Simulation summary

[r2SCAN] InCo2Sr2 [Immm, No. 71], spins alternating (001) planes: volume = 25.3 Å3/atom
[LDA] C5H4N2O2 [P21/m], at 4 GPa: volume = 7.6 Å3/atom; vs measured: C5H4N2O2 (P21/m) at ambient pressure: volume = 10.17 Å³/atom (293 K, diffraction)
[PET-OMAD-S (machine-learned potential)] Al5InAs4Sb2 [P3m1, No. 156]: volume = 25.6 Å3/atom
[vdW-DF3-opt2] BaLaTi2S5 [P4/mmm]: volume = 21.6 Å3/atom
[vdW-DF-C09] γ-N: volume = 17.8 Å3/atom
[optPBE-vdW] Ag4Li [Immm, No. 71]: volume = 17.5 Å3/atom
[PBEsol] Bi2SnZn [Pmmn, No. 59], +2% uniaxial strain along [001]: volume = 26.6 Å3/atom
[PBEsol] CaSrCrSnO6 [F-43m]: volume = 11.9 Å3/atom